We ran r2SCAN on C14 YOs2 (P63/mmc) (-4.5% (0001) biaxial strain) and found that its strain component in the direction normal to (0001) is 4.526 %.

We ran LDA on MoAs (P63/mmc) and found that its near-Fermi-level density of states (DOS, window half-width ≈ 0.2 eV) is 0.519 states/eV per atom and its average Fermi velocity is 5.168 10⁵ m/s.

We ran PBE on trigonal SnSi2CGe2 (P3m1) and found that its calculated energy band gap is 0.0 eV.

When anatase (titanium dioxide) (-2% (001) biaxial strain) is calculated with PBEsol, the ε(0) is 36. Experimentally, unstrained TiO2 (anatase, I41/amd) has a static permittivity of 31.

When HfNbN2 (P4/mmm) is calculated with MACE-MPA-0 (machine-learned potential), the lowest zone-center optical phonon frequency (negative if imaginary) is 28.33 cm^-1.

When monoclinic NiSbS4 (P2/m) is calculated with PET-OMat-S (machine-learned potential) (remark: doubtful: it relaxed to a cell whose proportions differ from the given one's by over 8%), the E_form is -0.1 eV atom⁻¹.

We ran PBEsol on a free-standing 2D crystal of MgCdCl4 and found that its lattice parameter a is 6.429 Å, its unit-cell parameter b is 7.457 Å, its average distance from each atom to its closest neighbor is 2.530 Å, its height difference Δz between the highest and lowest atoms is 2.841 Å, its shortest bond length from Cd to its first coordination sphere is 2.620 Å and its maximum first-shell bond length around cadmium is 2.626 Å.

We ran PBE on monoclinic In3Ga2AlN6 (Cm) (under +2.4% shear between [001] and [010]) and found that its average distance from each atom to its closest neighbor is 2.012 Å, its shortest bond length from Al to its first coordination sphere is 1.920 Å and its maximum first-shell bond length around aluminum is 1.990 Å.

We ran HSE06@PBE on SnZnO2 (P4mm) and found that its calculated energy band gap is 2.2 eV.

We ran SevenNet-0 (machine-learned potential) on chalcopyrite MgSiP2 (I-42d) and found that its average volume per atom is 21 Å^3/atom. Experiment gives it a volume of 20.65 Å³/atom (diffraction).

When hcp Ag (P63/mmc) is calculated with r2SCAN, the lowest zone-center optical phonon frequency (negative if imaginary) is 68.03 cm^-1.

When NbNiSi (F-43m) is calculated with PBE, the near-Fermi-level density of states (DOS, window half-width ≈ 0.2 eV) is 0.921 states/eV per atom and the average Fermi velocity is 3.160 10⁵ m/s.

We ran GFN1-xTB (tight binding) on trigonal Bi2TeSe (P3m1) and found that its bulk modulus B is 63 GPa.

When Cs3BrI2 (P4/mmm) (+1.5% biaxial strain in the (001) plane, other dimensions held) is calculated with LDA (remark: without LO-TO splitting), the top zone-centre optical mode is 94 cm^-1.

We ran PBE on hexagonal In3V3N8 (P-6) (-2.4% (0001) biaxial strain) and found that its strain component in the direction normal to (0001) is 1.479 %.

When CrB-type SrSi (Cmcm) is calculated with r2SCAN, the near-Fermi-level density of states (DOS, window half-width ≈ 0.2 eV) is 0.295 states/eV per atom and the average Fermi velocity is 3.916 10⁵ m/s.

We ran PET-OMat-S (machine-learned potential) on trigonal Ni3AuInBi (P3m1) and found that its lowest zone-center optical phonon frequency (negative if imaginary) is 43.12 cm^-1.

We ran PBEsol on hexagonal carbon dioxide (P6222) (9 GPa) and found that its average volume per atom is 8 Å^3/atom. When CO2 (Pa-3) at ambient pressure is measured, the volume is 14.82 Å³/atom (150 K, diffraction).

We ran PBEsol on orthorhombic La2ZrTiO7 (Cmc21) and found that its lattice parameter a is 3.989 Å, its unit-cell parameter b is 26.87 Å, its unit cell dimension c is 5.552 Å, its mass per unit volume is 5.903 g/cm³, its average distance from each atom to its closest neighbor is 2.036 Å and its shortest bond length from Ti to its first coordination sphere is 1.773 Å.

We ran revPBE+D3(BJ) on BCT-zinc oxide (+3% (001) biaxial strain) and found that its calculated energy band gap is 0.8 eV. In experiments on unstrained ZnO (hexagonal (C6v)), the band gap is 3.44 eV (single crystal, direct).

When rhombohedral bismuth telluride (R-3m) is calculated with HSE06, the calculated direct gap Eg,dir is 0.565 eV. As measured, it has a smallest direct gap of 0.18 eV.

We ran SevenNet-l3i5 (machine-learned potential) on trigonal Ga6PAs5 (P3m1) and found that its lowest zone-center optical phonon frequency (negative if imaginary) is 36.35 cm^-1.

We ran HSE06 on ScInAlN3 (P3m1) (-1.5% uniaxial strain along [1-100]) and found that its calculated direct gap Eg,dir is 3.482 eV.

We ran r2SCAN+D3(BJ)-ATM on monoclinic In3GaSe4 (Cm) (+3.6% strain along the [010] axis, no transverse cell relaxation) and found that its calculated energy band gap is 0.6 eV.